Crystal  Symmetry  System  Functional  Average volume per atom [Å³ per atom]  measured
Cu2CdHfO4  I4mm  -  SevenNet-0 (machine-learned potential)  12  -
BaZn2  Imma  -1% biaxial strain in the (001) plane  PET-MAD-S 1.6 (machine-learned potential)  28  -
Al3B5As8  Pm  at 6 GPa  DFT-LDA  15  -
Sr3HfTi2O9  P-3m1  -  r2SCAN meta-GGA  13  -
WAl  Cmmm  -  GGA-PBEsol  15  -
Li2GeMoS6  R-3  -  r2SCAN meta-GGA  18  -
ordered PtRuGe0.5Si1.5  Pm  -  MACE-MPA-0 (machine-learned potential)  15  -
Hf3CrMn2  Fd-3m  -  GGA-PBE  17  -
RhPtAl2  P4/mmm  -  GGA-PBEsol  14  -
PbGeTi2O6  P4/mmm  -  GGA-PBEsol  12  -
WZ indium phosphide  -  -  SevenNet-0 (machine-learned potential)  26  InP (F-43m): volume 25.27 Å³/atom (diffraction)
orthorhombic tridymite (SiO2)  C2221  -0.75% biaxial strain in the (001) plane  MACE-MPA-0 (machine-learned potential)  16  unstrained SiO2 (C2221): volume 15.08 Å³/atom (diffraction)
Rb2Au2Ti2PN3  Fmm2  -  PET-OMAD-S (machine-learned potential)  23  -
ordered Sn0.25Ge0.75  P-4m2  +1% biaxial strain in the (100) plane  GFN1-xTB (tight binding)  26  -
ordered Si0.25Ge0.75  R3m  -  GGA-PBE  23  -
SrIn2As2  P63/mmc  -2.4% uniaxial strain along [11-20]  GGA-PBEsol  28  -
WLi  Pmma  -  SevenNet-l3i5 (machine-learned potential)  15  -
ordered InP0.5As0.25Sb0.25  Cm  -  DFT-LDA  28  -
ordered PbHf0.5Ti0.5O3  Pmm2  +2% uniaxial strain along [010]  SevenNet-l3i5 (machine-learned potential)  14  -
ordered Ga0.25Al0.75P0.5As0.5  P3m1  -  r²SCAN+D3(BJ)  21  -
NbVO5  Cm  -3.6% biaxial strain in the (001) plane  r2SCAN meta-GGA  13  -
strontium magnesium molybdate  I4/m  -2.4% uniaxial strain along [100]  PET-OMat-S (machine-learned potential)  13  unstrained Sr2MgMoO6 (P-1): volume 12.29 Å³/atom (diffraction)
fluorite-type cobalt disilicide  Fm-3m  -0.75% biaxial strain in the (110) plane  PET-MAD-S 1.6 (machine-learned potential)  12  unstrained CoSi2 (Fm-3m): volume 12.87 Å³/atom (diffraction)
cubic rubidium sulfide  -  -  r2SCAN meta-GGA  39  volume 37.31 Å³/atom (diffraction)